First-principles data

WRu (P4/mmm) | r2SCAN | density of states within about 0.2 eV of the Fermi energy: 0.932 states/eV per atom | average Fermi velocity: 6.266 10⁵ m/s
Cs2Sn2Cl3Br3 (P-4m2) | PBE | direction-averaged hole mass m_h (harmonic mean): 0.088 m0
cubic cesium lead bromide (Pm-3m), -0.8% axial strain in the [111] direction | PW91 | direction-averaged hole mass m_h (harmonic mean): 0.171 m0 | strain-induced change in total energy: 0.106 meV/atom | uniaxial stress σ (positive in tension): -0.095 GPa; vs expt.: unstrained CsPbBr3 (Pnma): hole mass = 0.26 m_e (angle-resolved photoelectron spectroscopy)
WMo3SSe7, atomically thin sheet, biaxially strained in plane by +2% | PBE+SOC | calculated E_g^dir: 1.106 eV
ZrW2MoN4 (P2/m), (001)-plane biaxial strain: -3% | PET-OMAD-S (machine-learned potential) | strain-induced change in total energy: 37.97 meV/atom | direction-averaged in-plane stress σ_ip (positive for tension): -20.99 GPa
WRe2S3Se3, atomically thin sheet, biaxially strained in plane by -1% | PBE (remark: doubtful) | electron affinity (EA): 4.22 eV
Sn3PbGe4Si4 (Cm), -1% axial strain in the [010] direction | r2SCAN | length of lattice vector a: 13.84 Å | b lattice parameter: 4.138 Å | c-axis lattice parameter: 11.94 Å | density: 5.197 g/cm³ | avg. NN distance r_NN: 2.471 Å | distance from germanium to the closest atom in its first coordination shell: 2.383 Å
Na2GeSnO4 (P-6m2) | PBEsol | density of states within about 0.2 eV of the Fermi energy: 0.039 states/eV per atom
KYTi2O6 (Amm2) | SevenNet-l3i5 (machine-learned potential) (remark: without LO-TO splitting) | ω_max(Γ): 750 1/cm
Zr2N2ClBr, atomically thin sheet | LDA (remark: without LO-TO splitting) | ω_max(Γ): 660 1/cm
rock-salt silver fluoride, +1% (110) biaxial strain, out-of-plane dimension fixed | LDA (remark: doubtful) | density of states within about 0.2 eV of the Fermi energy: 0.264 states/eV per atom
ZrSi2 (I4/mmm) | r2SCAN | lowest zone-centre optic mode frequency (negative when imaginary): 169.4 1/cm
KSrBr3 (P4/mbm) | PBE | elastic stiffness c33: 47.51 GPa | elastic stiffness c44: 5.86 GPa | Poisson's ratio ν_H in the Hill approximation: 0.322
alpha-gallium, (100)-plane biaxial strain: -1% | PBEsol (remark: doubtful: the k-mesh, or the interpolation on it, may be too coarse) | strain-induced change in total energy: 1.284 meV/atom | direction-averaged in-plane stress σ_ip (positive for tension): -1.222 GPa
Mg4VN4 (P-43m), +1.2% biaxial strain in the (110) plane | optB88-vdW | net magnetic moment μ: 0.11 Bohr magnetons per atom
Nb3AsP2 (Imm2), +2% axial strain in the [100] direction | PBE | volume per atom: 16.7 Å3/atom
cubic perovskite LiWO3 (Pm-3m) | PBEsol | volume per atom: 11.6 Å3/atom
RuAl2 (I4/mmm), at 15 gigapascals | TPSS (remark: without LO-TO splitting) | ω_max(Γ): 489 1/cm
LiCo2O4 (P2/m), +1.5% axial strain in the [010] direction | PBE | maximum local spin moment: 0.345 μ_B | uniaxial stress σ (positive in tension): 3.595 GPa
PbBi5 (P-62m), at 6 gigapascals | MACE-MPA-0 (machine-learned potential) | volume per atom: 28.8 Å3/atom
Ti3VO8 (C2/m), +1.5% biaxial strain in the (100) plane | PBEsol | maximum first-shell Ti–neighbour separation r_max: 1.984 Å | strain perpendicular to the (100) plane: -1.896 %
β-cesium chloride | PBE | Poisson's ratio ν_H in the Hill approximation: 0.287 | isotropic aggregate V_P: 2.557 km/s | v_t (polycrystal): 1.397 km/s | θ_D from elastic constants: 131.1 K; vs expt.: CsCl (CsCl type, Pm-3m): longitudinal speed of sound = 2.82 km/s (286 K, Hill average from single-crystal constants, ultrasonic pulse), transverse speed of sound = 1.594 km/s (286 K, Hill average from single-crystal constants, ultrasonic pulse); CsCl (Pm-3m): Debye temperature = 159 K (from elastic constants); CsCl (cubic, Pm-3m): Poisson's ratio = 0.27 (293 K, polycrystal average from single-crystal data)
Ca2ZnN2 (I4/mmm) | PBEsol (remark: without LO-TO splitting) | ω_max(Γ): 679 1/cm
MoW3S8 (Imm2), -2% biaxial strain in the (010) plane | LDA | direction-averaged hole mass m_h (harmonic mean): 0.708 m0 | strain-induced change in total energy: 14.01 meV/atom | direction-averaged in-plane stress σ_ip (positive for tension): -6.896 GPa
SnMoO5 (P21/m) | LDA | calculated E_g: 2.27 eV
Al4SbAs3 (P-43m) | LDA+SOC | elastic stiffness c44: 48.66 GPa
zinc-blende indium nitride | GFN1-xTB (tight binding) | Voigt–Reuss–Hill shear modulus: 30.69 GPa | polycrystalline Young's modulus (Hill): 81.34 GPa | E − E_WZ: -9.43 meV/atom | Poisson's ratio ν_H in the Hill approximation: 0.325 | empirically predicted hardness H_V: 4.634 GPa | isotropic aggregate V_P: 4.392 km/s; vs expt.: InN (P63mc): nanoindentation hardness = 8.8 GPa (295 K, nanoindentation on the basal faces)
SnPb2Ge3 (I-4m2) | MACE-MPA-0 (machine-learned potential) | volume per atom: 30.9 Å3/atom
HfNbO4 (P-4m2), at 1.5 gigapascals | PBE | volume per atom: 10.9 Å3/atom
hcp tantalum (P6_3/mmc) | LDA | volume per atom: 17.5 Å3/atom; vs expt.: Ta (P-421m): volume = 18.44 Å³/atom (295 K, diffraction)
germanium carbide, atomically thin sheet, uniaxially strained by -0.8% along a shortest lattice vector | PBEsol | lowest zone-centre optic mode frequency (negative when imaginary): 283.1 1/cm
GeSb2Se2Te2, atomically thin sheet | r2SCAN+SOC (remark: doubtful) | electron affinity (EA): 5.77 eV